* CuAu-ordered AlGaN2 (P-4m2): revPBE computed band gap 2.46 eV
* orthorhombic Sc2AlN3 (Immm), biaxial ε_∥ = +3%, (001) plane: AM05 computed band gap 0.41 eV
* trigonal NiCo5Pd2 (P3m1), biaxial ε_∥ = +1.5%, (0001) plane: DFT-LDA computed band gap 0.00 eV
* R-Nb2O5: PBE+D2 computed band gap 2.27 eV; vs measured: Nb2O5 (phase not stated): band gap 3.4 eV (n-type)
* trigonal Zr2Mo3C3Sn2 (P3m1), under 12 GPa pressure: LAK computed band gap 0.00 eV
* rhombohedral InGa2AlO6 (R3), biaxially strained by +1% in the (0001) plane, cell otherwise fixed: HSE06@PBE computed band gap 3.80 eV
* tetragonal TaVO5 (P4/nmm): DFT (PBEsol) computed band gap 1.86 eV
* W2O3Se3 (Cmm2), at 2 GPa: PBE+D3(BJ) computed band gap 0.00 eV
* trigonal Sb2S3 (P-3m1): GW (G0W0@PBE) computed band gap 0.56 eV; vs measured: Sb2S3 (Pnma): band gap 1.62 eV
* Ge2SiN4 (P21/m), +1% biaxial strain in the (001) plane: HSE06@PBE computed band gap 4.47 eV
* monoclinic Cd4Se3Te (Cm): DFT (PBE) computed band gap 0.49 eV
* Sn2SSe, two-dimensional (2D) nanosheet: HSE06@PBE computed band gap 1.28 eV
* monoclinic ScInSn2Al2O8 (Pm), under 3 GPa pressure: PBE0 computed band gap 2.40 eV
* orthorhombic Ta2NbAl9 (Fmmm): LAK computed band gap 0.00 eV
* rhombohedral Sc2O3 (R3m), uniaxial [11-20] strain of -2.4%: WC computed band gap 2.96 eV; vs measured: unstrained Sc2O3 (Ia-3): band gap 6.3 eV
* orthorhombic SnO (Pmn21): GW (G0W0@PBE) computed band gap 2.19 eV; vs measured: SnO (P4/nmm): band gap 0.7 eV
* Sn3PbSeS3 (P4/mmm): r2SCAN meta-GGA computed band gap 0.00 eV
* trigonal TiSn2SSe5 (P3m1), uniaxial [11-20] strain of +1.5%: HSE03 computed band gap 0.55 eV
* hexagonal ZnS, biaxial ε_∥ = +1.5%, (10-10) plane: GW (G0W0@PBE) computed band gap 3.21 eV; vs measured: unstrained ZnS (2H, P63mc): band gap 3.91 eV (2 K, gap at Gamma)
* trigonal Au3In (P-3m1): DFT (PBEsol) computed band gap 0.00 eV
* orthorhombic LaScO3 (Pnma), biaxial ε_∥ = +1%, (001) plane: DFT (PBE) computed band gap 3.95 eV; vs measured: unstrained LaScO3 (Pnma): band gap 6.0 eV (onset of optical conductivity)
* Cs2Pb2Cl3Br3 (P-4m2): PBEsol+D3 computed band gap 1.61 eV; vs measured: CsPbBr1.5Cl1.5 (alloy, Pnma): band gap 2.72 eV
* trigonal CdMg4S5 (P3m1): MS2 computed band gap 2.65 eV
* ScB5P6 (Amm2), on the lattice of AlB5P6: r2SCAN+D3(BJ) computed band gap 0.00 eV
* anti-CdCl2-type Cs2O: TASK computed band gap 3.32 eV; vs measured: band gap 2.0 eV (approximate)
* orthorhombic MnCoNi2 (Pmmm), -4.5% strain along the [001] axis, no transverse cell relaxation: DFT (PBE) computed band gap 0.00 eV
* rhombohedral Hf3ZrC4 (R-3m), uniaxial [0001] strain of -0.75%: DFT (PBE) computed band gap 0.00 eV
* trigonal Ge5Si2C (P3m1), biaxially strained by +1% in the (0001) plane, cell otherwise fixed: DFT-LDA computed band gap 0.00 eV
* AgLuO2 (R-3m): DFT (PBE) computed band gap 0.73 eV
* trigonal Hg4SeTe3 (P3m1), fixed Cd4SeTe3 cell: RPBE computed band gap 0.00 eV
* cubic BaSrTi2O6 (Fm-3m): r2SCANh computed band gap 3.07 eV; vs measured: Ba0.5Sr0.5TiO3 (alloy, Pm-3m): optical gap 3.05 eV (film, spin-coated at 5500 rpm on Si(100), annealed 850 C, reflectance Tauc plot)
* hexagonal PbHgSeTe (P63mc), biaxial ε_∥ = +0.8%, (0001) plane: r2SCAN+D3(BJ) computed band gap 0.52 eV